Measurements on Na2ZnSn2S6 (Fdd2) find a = 12.951, b = 23.58, c = 7.285 Å (293 K, diffraction, on the paper's own axes). According to PBE0, Na₂ZnSn₂S₆ (Fdd2, #43) has an a-axis length of 13.033 Å, a lattice parameter b of 23.853 Å and a lattice parameter c of 7.383 Å.
In the lab, TmNi2B2C (I4/mmm) shows a = 3.494, c = 10.613 Å (diffraction). According to BEEF-vdW, TmNi2B2C (I4/mmm) has an a-axis length of 3.508 Å and a lattice parameter c of 10.514 Å.
In experiments on Ni2HfGa (Fm-3m), a = 6.045 Å (diffraction). At the B3LYP level, Ni₂HfGa (Fm3̄m, #225) shows an a-axis length of 6.113 Å.
Experimentally, LiEuPSe4 (Ama2) has a = 10.559, b = 10.415, c = 6.492 Å (crystal structure refinement, on the paper's own axes). At the HSEsol level, LiEuPSe₄ (Ama2, #40) shows an a-axis length of 9.712 Å, a lattice parameter b of 9.835 Å and a lattice parameter c of 7.387 Å.
In the lab, ScN (Fm-3m) shows a = 4.44 Å (diffraction). At the HSE06+D3 level, rock-salt ScN (Fm-3m) shows an a-axis length of 4.442 Å.
In experiments on TmPt2 (Fd-3m), a = 7.556 Å (MgCu2 type (C15)). At the HSE06+D3 level, MgCu2-type TmPt₂ shows an a-axis length of 7.472 Å.
When TlInSe2 (I4/mcm) is measured, a = 8.084, c = 6.844 Å (TlSe type, 298 K, X-ray powder diffraction). According to PBE+D3, tetragonal TlInSe2 (I4/mcm) has an a-axis length of 8.035 Å and a lattice parameter c of 6.868 Å.
Experiment gives NbNi3 (Pmmn) a = 4.26, b = 5.116, c = 4.565 Å (diffraction, on the paper's own axes). At the DFT (r2SCAN) level, D0a NbNi₃ shows an a-axis length of 4.216 Å, a lattice parameter b of 5.062 Å and a lattice parameter c of 4.512 Å.
Experiment gives LaS (Fm-3m) a = 5.855 Å. At the vdW-DF3-opt2 level, NaCl-type LaS shows an a-axis length of 5.841 Å.
Experimentally, EuVO4 (I41/amd) has a = 7.19, c = 6.33 Å (ZrSiO4 type). At the DFT (r2SCAN) level, EuVO4 (I41/amd) shows an a-axis length of 7.250 Å.
In the lab, Cs3Cu2I5 (Pnma) shows a = 10.174, b = 11.653, c = 14.362 Å (diffraction, on the paper's own axes). According to DFT (PBE), Cs₃Cu₂I₅ (Pnma, #62) has an a-axis length of 10.482 Å, a lattice parameter b of 11.867 Å and a lattice parameter c of 14.748 Å.
Measurements on InF3 (R-3c) find a = 5.41, c = 14.377 Å (diffraction). According to RPBE, InF3 (R-3c) has an a-axis length of 5.761 Å and a lattice parameter c of 14.683 Å.
Experiment gives SnTe (Fm-3m) a = 6.323 Å (powder XRD). At the PBE+D3 level, rock-salt SnTe (Fm-3m) shows an a-axis length of 6.306 Å.
Measurements on La2O3 (P-3m1) find a = 3.938, c = 6.136 Å (hexagonal, precipitate in Ti alloy). According to vdW-DF2, A-La₂O₃ has an a-axis length of 4.003 Å and a lattice parameter c of 6.357 Å.
In the lab, TiNiSn (F-43m) shows a = 5.927 Å (MgAgAs type (half-Heusler)). According to HSEsol, half-Heusler TiNiSn (F-43m) has an a-axis length of 5.832 Å.
Experimentally, PbTiO3 (P4mm) has a = 3.896, c = 4.144 Å (tetragonal perovskite, 298 K). According to vdW-DF-cx, tetragonal PbTiO₃ has an a-axis length of 3.895 Å and a lattice parameter c of 4.119 Å.
According to DFT (r2SCAN), Na₂In₂SiS₆ (Cc, #9) has an a-axis length of 12.023 Å, a lattice parameter b of 7.901 Å, a lattice parameter c of 12.318 Å and an interaxial angle β of 108.26 deg.
As measured, Cs2KMnF6 (Fm-3m) has a = 9.067 Å (single crystal, single-crystal X-ray diffraction). According to rev-vdW-DF2, Cs2KMnF6 (Fm-3m) has an a-axis length of 9.044 Å.
As measured, Bi2I4O13 (P212121) has a = 5.683, b = 12.394, c = 16.849 Å (163 K, diffraction, on the paper's own axes). At the LAK level, Bi₂I₄O₁₃ (P2₁2₁2₁, #19) shows an a-axis length of 5.823 Å, a lattice parameter b of 12.545 Å and a lattice parameter c of 17.112 Å.
Experiment gives Rb (Im-3m) a = 5.7 Å (bcc, A2, 273 K). At the BLYP level, Rb (Im-3m) shows an a-axis length of 5.750 Å.
When BN (F-43m) is measured, a = 3.62 Å (zincblende, 298 K). According to DFT (PBE), c-BN has an a-axis length of 3.625 Å.
As measured, CdSnP2 (I-42d) has a = 5.9 Å. At the rVV10 level, chalcopyrite CdSnP2 (I-42d) shows an a-axis length of 6.002 Å and a lattice parameter c of 11.767 Å.
Experimentally, Tl6SI4 (P4/mnc) has a = 9.176, c = 9.588 Å (293 K, diffraction). At the revPBE level, Tl6SI4 (P4/mnc) (remark: it relaxed far from the starting structure) shows an a-axis length of 10.168 Å and a lattice parameter c of 10.295 Å.
Experiment gives ThOTe (P4/nmm) a = 4.11, c = 7.52 Å. At the revPBE level, ThOTe (P4/nmm, #129) (remark: it relaxed far from the starting structure) shows an a-axis length of 4.047 Å and a lattice parameter c of 12.336 Å.